Simulation summary

compound	symmetry	case	functional	remark	magnetic moment [Bohr magnetons per atom]	experiment
PtSe<sub>6</sub>SnV	#8	-	r2SCAN	-	0.15	-
Ga<sub>3</sub>MnNi<sub>2</sub>	#123	(110) face, 5.8 Å thick film	PBEsol	-	0.53	-
MnP<sub>2</sub>Rb<sub>2</sub>S<sub>6</sub>	#14	(010) face, 12.2 Å thick film	GAM	-	0.45	-
L21 AlMnRh<sub>2</sub>	-	(110) face, 4.2 Å thick film	HISS	-	1.31	-
Au<sub>16</sub>Pd<sub>3</sub>PtU<sub>4</sub>	#215	-	PBEsol	-	0.37	-
Au<sub>3</sub>Mg<sub>2</sub>Ti	#123	-	optB86b-vdW+SOC	-	0.15	-
Fe<sub>7</sub>Mn	#65	(010) face, 3.9 Å thick film	r2SCAN	-	2.96	-
ordered Hf<sub>0.5</sub>Ti<sub>0.5</sub>C	-	(100)-oriented film, approximately 10 Å thick, {110} in cubic notation, with chromium replacing the outermost titanium	r2SCAN	-	0.16	-
CoCu<sub>4</sub>Pt<sub>3</sub>	#5	-	r2SCAN	-	0.30	-
L12 FePd<sub>3</sub>	-	(311) face, 6.9 Å thick film	AM05	-	1.06	-
CoFeNiPd	#10	-	BEEF-vdW	-	1.38	Fe0.25Co0.25Ni0.25Pd0.25 (alloy, Fm-3m): saturation moment per atom = 1.478 μB (magnetization isotherm at 50 K)
Sn2NiF6	P-3	(10-10) surface, 5.1 Å film	r²SCAN+rVV10	-	0.22	-
CuNi<sub>3</sub>	#123	(110) face, 3.5 Å thick film	r2SCAN	-	0.54	-
Ti4V2Co5Ir	Cm	-	r2SCAN	-	0.66	-
TaCo2Ni	-	(100) film, about 9 Å thick, with Ru for the outermost Co	HSE06	-	0.64	-
Co<sub>3</sub>Mn<sub>4</sub>Ni	#229	-	revTPSS	-	2.15	-
AlFe<sub>2</sub>	#141	-	GAM	-	1.64	-
CoPt4Pd	P4/mmm	-	PBEsol	-	0.48	-
Fe<sub>3</sub>NiPt<sub>2</sub>	#12	-	PBEsol	-	1.61	-
Co<sub>2</sub>MoSi<sub>3</sub>Ti<sub>3</sub>	#38	(010) face, 5.4 Å thick film	optPBE-vdW	-	0.13	-
Cl<sub>6</sub>LiTiTl<sub>2</sub>	#148	(10-10) face, 4.0 Å thick film	r²SCAN+rVV10	-	0.10	-
Fe<sub>2</sub>NiPt<sub>3</sub>	#123	(101) face, 10.4 Å thick film	HSE06	-	1.52	-
Co<sub>2</sub>Ni<sub>3</sub>Pt<sub>5</sub>	#12	(100) face, 4.1 Å thick film	PBEsol	-	0.87	-
VPt2S4Te2	C2/m	sheet, 1 layer	r2SCAN	doubtful	0.14	-